Calculated properties

a TiGeSb(100) slab [P4/nmm] (film thickness 3.7 Å) was studied in GGA-PBEsol, where its average nearest-neighbor distance ⟨d_NN⟩ equals 2.618 Å, its vertical distance between the film's topmost and bottommost nuclei equals 2.113 Å and its smallest interatomic separation equals 2.537 Å.

Within HSE06@PBE, the (100) surface of AgLiS [Cmcm] (4.5 Å film) is found to have a calculated minimum direct energy gap of 3.538 eV.

Within RPBE, a ZrO2(100) slab [P42/nmc] (film thickness 10.8 Å) (remark: doubtful: it includes the strain energy of another functional's geometry) is found to have a specific surface energy of 0.68 J/m2. In the lab, ZrO2 (tetragonal, P42/nmc) shows a mean surface energy of 0.9 J/m² (powder, nanostructure, surface enthalpy, nanocrystalline, area from XRD crystallite size, oxide melt solution calorimetry).

Within PET-MAD-S 1.6 (machine-learned potential), a CdNa2Cl4(010) slab [Pbam] (film thickness 5.9 Å) is found to have a specific surface energy of 0.27 J/m2.

Within GGA-PBEsol, a neutral F interstitial in RbKRhF6 [F-43m] (36-atom cell) (remark: doubtful) is found to have a D(E) averaged from about 0.4 eV below to about 0.4 eV above E_F of 0.465 states/eV per atom and a spin polarisation in the vicinity of the Fermi level of -75.05 %.

Within GGA-PBE, the (110) surface of MnCoPdNi [Pmm2] (4.3 Å film) is found to have a specific surface energy of 1.61 J/m2.

a Ge3C(11-20) slab [P3m1] (film thickness 5.3 Å) was studied in PET-OMat-S (machine-learned potential), where its specific surface energy equals 0.50 J/m2.

Within r2SCAN+rVV10, a Sb substitutional on Co (SbCo) in stannite-type SnCoCu2S4 (1/4 substitution) (remark: doubtful: it includes the strain energy of another functional's geometry) is found to have a ΔE_sub of 2.58 eV.

Within r²SCAN, Al2In2As2PSb [Amm2] is found to have a volume per atom of 26.4 Å^3/atom.

Within optB88-vdW, a MoGeSi(001) slab [Cmcm] (film thickness 7.0 Å) is found to have a D(E) averaged from about 0.2 eV below to about 0.2 eV above E_F of 0.702 states/eV per atom.

Within PBE0@PBE, MgZnO2 [I41/amd] is found to have a calculated minimum direct energy gap of 5.454 eV. In the lab, MgZnO2 (alloy, P63mc) shows a band gap of 4.5 eV (film).

A sheet of InGaNSb [Cm] (2 layers) was studied in r2SCAN+rVV10+SOC, where its calculated energy band gap equals 0.00 eV.

Within GGA-PBEsol, SnGe3 [C2/m] (remark: doubtful) is found to have a D(E) averaged from about 0.2 eV below to about 0.2 eV above E_F of 0.058 states/eV per atom.

A free-standing 2D crystal of PAsO4 [Pnma] (layer number N = 1) was studied in HSE06@PBE, where its ionization potential equals 10.03 eV.

Within PBEsol+D3(BJ), a ZnHgF4(100) slab [Cmmm] (film thickness 7.0 Å) is found to have an EA of 6.04 eV.

a SnMgLi2Ge2(11-20) slab [R3m] (film thickness 6.8 Å) was studied in GGA-PBE, where its D(E) averaged from about 0.2 eV below to about 0.2 eV above E_F equals 0.518 states/eV per atom.

Within HSE, a free-standing 2D crystal of Bi3Sb5S6Se6 is found to have a calculated energy band gap of 1.28 eV.

Within HSE06@PBE, wurtzite GaN [P63mc] is found to have a calculated largest energy gap near the Fermi level of 2.926 eV and a calculated HOMO-LUMO gap of 2.926 eV. Measurements on GaN (P63mc) find a band gap of 3.4 eV (wurtzite, at Γ).

Within r2SCAN+rVV10, Al substituting for B in LaB6 [Pm-3m] (1 in 24) is found to have a D(E) averaged from about 0.4 eV below to about 0.4 eV above E_F of 0.129 states/eV per atom.

The (0001) surface of trigonal Te [P3121] (6.0 Å film) was studied in HSE, where its EA equals 5.18 eV. Measurements on Te (P3121) find an electron affinity of 4.6 eV.

Within DFT-LDA, MoW2 [Cmme] is found to have a volume per atom of 15.4 Å^3/atom.

Within PET-MAD-S 1.6 (machine-learned potential), Si2SnGe [P31m] is found to have a volume per atom of 24.2 Å^3/atom.

Ni2SiGe [Pmc21] was studied in DFT-LDA, where its calculated energy band gap equals 0.00 eV.

Within HSE06@PBE, the (110) surface of NaGe2N3 [Cmc21] (10.1 Å film) is found to have a calculated minimum direct energy gap of 3.355 eV.

Al4MoTi [Amm2] (biaxially strained by -1% in the ordered crystal's own (010) plane) was studied in DFT-LDA, where its D(E) averaged from about 0.4 eV below to about 0.4 eV above E_F equals 0.612 states/eV per atom.

Within SCAN, a NaCl-type SnSe(110) slab (film thickness 8.4 Å) (remark: doubtful: it includes the strain energy of another functional's geometry) is found to have a specific surface energy of 0.16 J/m2.

Within GGA-PBE, a neutral C vacancy (next to 2 Ge and 1 Sn) in a sheet of SnGeC2 (32-atom cell) is found to have an ionization potential of 4.39 eV.

Within GGA-PBEsol, a Cd substitutional on Sn (CdSn) (site 1 of 2) in Sn2Ag5Zr [Pmm2] (1/8 substitution) is found to have a ΔE_sub of 0.27 eV.

W2S3O3 [Fmmm] was studied in r²SCAN, where its formation energy equals -1.09 eV/atom.

A K substitutional on Ba (KBa) in double perovskite NbScBa2O6 [Fm-3m] (1/6 substitution) was studied in WC, where its calculated largest energy gap near the Fermi level equals 2.709 eV and its calculated HOMO-LUMO gap equals 0.000 eV.

FeNi3 [Pmmn] was studied in PET-OMat-S (machine-learned potential), where its formation energy equals -0.07 eV/atom.

an Y2Ca2CAs2(11-20) slab [P-6m2] (film thickness 10.4 Å) was studied in GGA-PBEsol, where its average nearest-neighbor distance ⟨d_NN⟩ equals 2.588 Å, its vertical distance between the film's topmost and bottommost nuclei equals 8.729 Å and its smallest interatomic separation equals 2.236 Å.